DFT results

With rVV10, we obtain for Mo3Si2V3 (R32, #155) (1/1 superlattice) a DOS near E_F (about ±0.4 eV) of 0.511 states/eV per atom.
With GGA-PBEsol, we obtain for Al3Nb2Pt3 (Pmmm, #47) (1/1 superlattice) a heat of formation of -0.6 eV/atom.
With r²SCAN, we obtain for an isolated sheet of AsNi2Se2 an E_vac − E_F of 5.3 eV.
Calculations on GaOTi2 (P63/mmc, #194) with SevenNet-0 (machine-learned potential) yield a bulk elastic modulus of 131 GPa.
Calculations on BaO2Zn (R-3m, #166) with SevenNet-l3i5 (machine-learned potential) yield a heat of formation of -1.9 eV/atom.
With GGA-PBEsol, we obtain for Cu2LaO6Pr (R-3, #148) (2/2 superlattice) a heat of formation of -2.1 eV/atom.
With MACE-MPA-0 (machine-learned potential), we obtain for Ag2AuPt (R-3m, #166) (1/1 superlattice) a heat of formation of 0.0 eV/atom.
Calculations on Nb6TeS (Pm-3) (1 + 1 superlattice) with OFR2 yield a DOS near E_F (about ±0.4 eV) of 0.564 states/eV per atom.
Calculations on AgLiMgY (I-4m2, #119) (3/3 superlattice) with PET-OMAD-S (machine-learned potential) yield a V/N of 21 Å^3/atom.
When AgInS2 (R-3m) is measured, the volume is 19.76 Å³/atom (diffraction). With HSE, we obtain for AgInS2 (R-3m) a V/N of 20 Å^3/atom.
Calculations on Ge2O8SnZr (Cmmm, #65) (2/2 superlattice) with revPBE0 yield a calculated energy gap of 4.4 eV.
With SCAN, we obtain for orthorhombic Cu2GeSe3 (Imm2) a DOS near E_F (about ±0.4 eV) of 0.179 states/eV per atom.